Computed values

1. simple cubic tin, started as R-3m: optB88-vdW volume per atom 31 Å^3/atom [experiment: Sn (I41/amd): volume = 27.05 Å³/atom (diffraction)]
2. MgZnO₂ [P4mm], +1.5% uniaxial strain along [001]: GW (G0W0 from PBE) calculated band gap 3.5 eV [experiment: Mg0.5Zn0.5O (alloy): band gap = 4.5 eV (film)]
3. LaYCo4P4 [C2/m], spins ferromagnetic: WC magnetic moment per atom 0.3 Bohr magnetons per atom
4. NaBaZrBiO₆ [P4/nmm], -1.5% uniaxial strain along [110]: GGA-PBE (remark: doubtful) harmonic average of the effective mass of holes over crystal directions 1.459 m_0